{"compound": "HfZr2TiO8", "space_group": "P-4m2, #115", "method": "PET-MAD-S 1.6 (machine-learned potential)", "volume [Å³/atom]": 10.9}
{"compound": "WMo3S8", "space_group": "Pmm2, #25", "system": "-1% equibiaxial strain in (010)", "method": "GFN1-xTB (tight binding)", "remark": "doubtful: it relaxed to a cell whose proportions differ from the given one's by over 8%", "volume [Å³/atom]": 17.3}
{"compound": "SnSi2O6", "space_group": "C222, #21", "method": "GGA-PBEsol", "energy of formation [eV/atom]": -2.33}
{"compound": "alpha-quartz SiO2", "space_group": "P3221", "system": "-0.75% biaxial strain in the (11-20) plane", "measured": "unstrained SiO2 (P3221): volume = 12.56 Å³/atom (diffraction)", "method": "Tersoff (force field)", "volume [Å³/atom]": 13.6}
{"compound": "NiCr2Se4", "space_group": "Fd-3m, #227", "method": "PET-OMat-S (machine-learned potential)", "remark": "without LO-TO splitting", "top optical phonon [cm-1]": 264}
{"compound": "Cd5S2Se2Te", "space_group": "I-4m2, #119", "method": "GGA-PBEsol", "elastic constant C13 [GPa]": 46.68, "elastic constant C33 [GPa]": 62.10, "elastic constant C44 [GPa]": 22.01}
{"compound": "ScIn3N4", "space_group": "Pm-3m, #221", "system": "uniaxial strain ε = -1.2% along [111]", "method": "GGA-PBE", "remark": "without LO-TO splitting", "top optical phonon [cm-1]": 478}
{"compound": "HfWO5", "space_group": "Pm", "system": "+1.2% uniaxial strain along [001]", "method": "GGA-PBEsol", "energy relative to the unstrained cell [meV/atom]": 0.479, "uniaxial stress, positive in tension [GPa]": 0.933}